Computed values

With the bands' velocities (r²SCAN, with PBEsol's spin-orbit correction), we obtain for Ca₂SnGe₂ (space group P4/mbm, #127) an unscreened plasma frequency (r2SCAN, spin-orbit corrected where applicable) of 4.07 eV.
Calculations on NbTcAl (space group P4/nmm, #129) with anisotropic Eliashberg theory in r²SCAN yield an anisotropic Eliashberg T_c (r2SCAN) of 0.0 K.
With r2SCAN, we obtain for a (101̄3) slab of CdTa₂N₃ (space group P6₃/mcm, #193) a surface energy per unit area of 0.62 J/m^2.
With HSE06, we obtain for La2ZnO4 (space group Cmce) a theoretical smallest direct gap of 3.53 eV, a theoretical E_g (with SOC) of 3.53 eV, a mass density of 6.89 g cm⁻³ and a ΔE vs. competing phases of 91 meV atom⁻¹.
With r²SCAN with independent particles and HSE06's gap, at 589 nm, we obtain for monoclinic AlNbO4 (space group C2/m) (gap: HSE06, wavelength: 589, thickness: 500) a refractive index at 589 nm (for photon energies below the direct gap) of 2.009 and a birefringence at 589 nm (if below the direct band gap) of 0.080.
Calculations on Te₂O₅ (ditellurium pentoxide) (space group P2₁, #4) with r²SCAN's bands fitted to HSE06's (with spin-orbit coupling) yield a HSE06+SOC band gap of the bands used of 3.16 eV.
Calculations on TaNi₅Zn₂ (space group I4/mmm, #139) with r2SCAN yield a mass density of 10.66 g cm⁻³, a ΔE vs. competing phases of -7 meV atom⁻¹, a cohesive energy of 4.55 eV/atom and a density of states at the Fermi level of 0.32 per eV per atom.
Calculations on SrIr₂Si₂ (space group I4/mmm, #139) with Meep, on r²SCAN yield a contrast for dense lines and spaces on the mask of 98.0 % and a mask ΔBF between two pitches of 5.7 nm.
Calculations on Ti₂VO₄ (space group Fdd2, #43) with Meep, on r²SCAN+U with the gap of HSE06 yield a wire grid polarizer contrast ratio at 365 nm of 9.6 dB and a transmission of the wire grid at 365 nm of 73 %.
With a calculation of effective masses (r²SCAN on HSE06's structure, without spin-orbit coupling), we obtain for BaMgO₂ (space group P3₁21, #152) an average hole effective mass of 8.60 m_e, a m_h* along the lightest direction of 6.28 m_e, a highest hole effective mass in any crystal direction of 10.56 m_e, a DOS effective mass m_d* for holes of 13.13 m_e, an energy separation between the highest and second-highest valence bands at the VBM k-point of 0.21 eV and a closest approach in energy of the top valence band to the next lower band around the VBM of 0.00 eV.
Calculations on AgAlSeS (space group Cc, #9) with TASK yield a theoretical E_gap of 3.20 eV.
Calculations on Hf₃B₄ (space group Immm, #71) with vdW-DF3-opt2 yield a formation energy per atom of -0.87 eV/atom.
Calculations on orthorhombic perovskite scandium aluminate with r²SCAN+rVV10 yield a total magnetic moment per atom of 0.00 μB/atom.
With r²SCAN+rVV10, we obtain for the (20-1) surface of Sb3Te2S2 (space group C2/m) a surface energy per unit area of 0.26 J/m^2.
With r2SCAN, we obtain for the (001) surface of Sc2SbSe (space group Pmmn) a surface energy per unit area of 0.75 J/m^2.
Calculations on sudburyite (palladium antimonide) (space group P6₃/mmc, #194) with r2SCAN yield a width of the spectral range with hyperbolic behavior of 0.00 eV, a chroma C* of 11, a CIE 1976 lightness (L*) of 87, a CIELAB a* of -2, a colour coordinate b* of 11 and a minimum plasma frequency over polarization directions of 6.77 eV.
With r2SCAN, we obtain for LaPt (space group Cmcm, #63) a formation energy per atom of -1.27 eV/atom. Experiment gives LaPt (Cmcm) a formation enthalpy of -199 kJ/mol, or -1.03 eV/atom (298 K, high temperature calorimetry).
With HSE06, we obtain for TiP3O9 (space group Cc) a theoretical smallest direct gap of 3.10 eV.
With G0W0 from r²SCAN, with spin-orbit coupling where it matters, averaged at 300 K, over all directions, we obtain for SrSn3Te4 (space group Pm) (start: r²SCAN, carriers: holes) an average hole effective mass (G0W0) of 0.35 m_e.
With r2SCAN, we obtain for TcP₃ (space group Pnma, #62) a formation energy per atom of -0.53 eV/atom.
Calculations on YCo₂Ge₂ (space group I4/mmm, #139) with PBEsol yield a G-modulus of 79 GPa and a Young's modulus of 199 GPa.
With r²SCAN+D4, we obtain for Sb4Te3Se3 (space group R3m) a total magnetic moment per atom of 0.00 μB/atom.
With r²SCAN+U, we obtain for Ca₁₄CuCdO₁₆ (space group Pmmm, #47) a highest zone-centre vibrational wavenumber excluding the longitudinal-optical (LO) shift of 503 1/cm.
Calculations on GeSe2 (space group P42/nmc) with r²SCAN+rVV10 yield a theoretical E_gap of 0.50 eV. Experiment gives GeSe2 (P21/c) a band gap of 2.74 eV (at an unstated temperature).